Simulation summary

Within HSE06, the Srᵢ defect in strontium tungsten oxide (Sr₃W₂O₉) [C2/c] (remark: further charges may be stable) is found to have a (+2/0) transition level above the valence band of 3.68 eV and a (+2/0) transition level below the conduction band of 0.62 eV.
The neutral V_S defect in InCuSeS [I2₁2₁2₁] (under sulfur-rich conditions) was studied in r2SCAN, where its unrelaxed defect formation energy equals 3.50 eV and its Δμ_tot equals 0.0 μ_B.
Within r2SCAN with HSE06 band edges, the Bi_Ti defect in sillenite-type TiBi₁₂O₂₀ (remark: further charges may be stable) is found to have a (+1/-1) transition level above the valence band of 1.39 eV and a (+1/-1) transition level below the conduction band of 2.14 eV.
Within r2SCAN, BiInO3 [Pna21] is found to have an atomic volume of 14 Å3/atom. As measured, it has a volume of 13.99 Å³/atom (diffraction).
Within HSE06, the (C_N–Liᵢ) defect complex in gallium(III) nitride is found to have a net spin magnetic moment m_s at defect charge +1 of 1 μ_B and a net spin magnetic moment m_s at defect charge 0 of 0 μ_B.
Within r2SCAN+U, the (112̄0) face of magnesium zinc cobalt fluoride (MgZnCoF₆) [P3̄1c] (top layer 3 F, then MgZnCo, from the bulk band edges) is found to have an ionization potential (IP) of 7.8 eV.
Al on Zn's site next to Cu on Zn's site in wurtzite ZnO [P63mc] was studied in PBE0, where its (+1/0) donor level above the valence band equals 2.66 eV.
Eu on Ba's site in BaAl4O7 [Pnma] was studied in r2SCAN with HSE06 band edges, where its (+1/0) donor level above the valence band equals 2.49 eV and its (+1/0) donor level below the conduction band equals 3.54 eV.
Within r2SCAN, the (110) surface of fcc Ca [Fm-3m] (ending in half a plane of Ca over Ca) is found to have an average surface stress (f_xx + f_yy)/2 (positive in tension) of 0.3 N/m.
The (V_S–V_S) defect complex in cubic zinc(II) sulfide was studied in r2SCAN, where its E_bind (V_S•• + V_S•• → (V_S-V_S)••••, positive if bound) equals -1.60 eV, its E_bind (V_S× + V_S•• → (V_S-V_S)••, positive if bound) equals 0.42 eV, its E_bind (V_S× + V_S× → (V_S-V_S)×, positive if bound) equals 0.39 eV and its E_bind (V_S′ + V_S′ → (V_S-V_S)′′, positive if bound) equals 0.78 eV.
the cupric arsenate(100) surface [P1̄] (top layer a half-occupied layer of Cu, then O, O, Cu, O and As) was studied in r2SCAN, where its surface energy σ equals 0.7 J/m2.
Within r2SCAN, the mercury(II) fluoride(331) surface [Fm3̄m] (top layer F, then Hg) is found to have a surface energy σ of 0.5 J/m2.
Within r2SCAN, the (100) surface of Sc4GeS3 [I4/mmm] (ending in Sc4GeS3 over Sc4GeS3) is found to have a surface energy σ of 0.7 J/m2.
Within r2SCAN, the (010) surface of Ba7Al4Ge9 [Fmm2] (ending in half a plane of Ba over Ge) is found to have a work function φ of 2.5 eV.
Within r2SCAN, the Ti₅Si₃B(0001) surface [P6₃/mcm] (top layer a half-occupied layer of Ti₂B, then Ti₃Si₃) is found to have an out-of-plane displacement of outer titanium atoms (positive away from the slab centre) of -0.06 angstrom and an out-of-plane displacement of outer boron atoms (positive away from the slab centre) of -0.56 angstrom.
niobium rhenium selenide (Nb₃ReSe₈) [Cm] was studied in r2SCAN+rVV10, where its energy of exfoliation equals 23.1 meV/Å², its exfoliation energy per atom equals 77 meV per atom and its single-layer ionization energy (IE) equals 5.65 eV.
the Sn₅O₁₀P₂(110) surface [P1̄] (top layer O, then Sn, from the bulk band edges) was studied in r2SCAN, where its ionization potential (IP) equals 5.7 eV.
The (10-12) surface of Sc3Mg2In [P-3m1] (ending in Sc3Mg2In over Sc3Mg2In) was studied in r2SCAN, where its work function φ equals 3.8 eV.
Within r2SCAN, the L12 Pt₃Ni(110) surface [Pm3̄m] (top layer a half-occupied layer of NiPt, then 2 Pt) is found to have a work function φ of 5.1 eV.
The V_As defect in barium arsenide (BaAs₂) [Pc] (on the 2a site, fractional coordinates 0.11, 0.49, 0.24) was studied in r2SCAN+rVV10 with HSE06 band edges, where its (+1/-1) transition level above the valence band equals 0.51 eV and its (+1/-1) transition level below the conduction band equals 0.31 eV.
Within r2SCAN+rVV10, CoCrSe4 [P2/m] is found to have a first-neighbor distance r(Co–Se) of 2.37 angstrom and a first-neighbor distance r(Cr–Se) of 2.47 angstrom.
The Sb_Ge defect in LiGeBO₄ [I4̄] was studied in r2SCAN with HSE06 band edges (remark: further charges may be stable), where its (+1/-1) transition level above the valence band equals 3.94 eV and its (+1/-1) transition level below the conduction band equals 2.85 eV.
Within r2SCAN, the neutral V_Pr defect in PrZn₁₁ intermetallic [I4₁/amd] (under praseodymium-rich conditions) is found to have a defect formation enthalpy ΔH_f of 3.5 eV.
Within r2SCAN with HSE06 band edges, Be on B's site in Ba2Ca(BO3)2 [C2/m] (remark: further charges may be stable) is found to have a FWHM at 300 K of the luminescence from electron capture by a centre of charge 0 of 0.72 eV.
the Ga₂Na₂GeSe₆(100) surface [Fdd2] (top layer Se, then Ge, from the bulk band edges) was studied in r2SCAN+rVV10, where its CBM depth below vacuum equals 4.3 eV.
The (101̄0) face of Mg₂Pd₃Cu intermetallic [P3̄m1] (top layer MgPd, then PdCu) was studied in r2SCAN, where its work function φ equals 3.9 eV.
the trimagnesium dinitride(101̄1) surface [R3̄c] (top layer a half-occupied layer of Mg, then N, Mg and Mg, from the bulk band edges) was studied in HSE06, where its CBM depth below vacuum equals 2.6 eV.
Within r2SCAN with HSE06 band edges, interstitial V in InVO4 [Cmcm] is found to have an unpaired-spin count for q = +5 of 0.00, an unpaired-spin count for q = +4 of 1, an unpaired-spin count for q = +2 of 1 and an unpaired-spin count for q = +1 of 4.
The (100) surface of Ca2MnO4 [I4/mmm] (ending in Ca2MnO4 over Ca2MnO4, from the bulk band edges) was studied in HSE06, where its ionization potential (IP) equals 5.9 eV.
the B2 GaRh(110) surface (top layer GaRh, then GaRh) was studied in r2SCAN, where its average surface stress (f_xx + f_yy)/2 (positive in tension) equals 4.6 N/m.
The (201) face of strontium scandium aluminum oxide (Sr₆Sc₂Al₄O₁₅) [C2] (top layer O (out of SrAlO), then SrO, SrAl (out of SrAlO) and O, from the bulk band edges) was studied in HSE06, where its CBM depth below vacuum equals 1.3 eV.
The (010) face of lanthanum silver silicide (La₃Ag₄Si₄) [Immm] (top layer La₃Ag₄Si₄, then La₃Ag₄Si₄) was studied in r2SCAN, where its average surface stress (f_xx + f_yy)/2 (positive in tension) equals 0.9 N/m.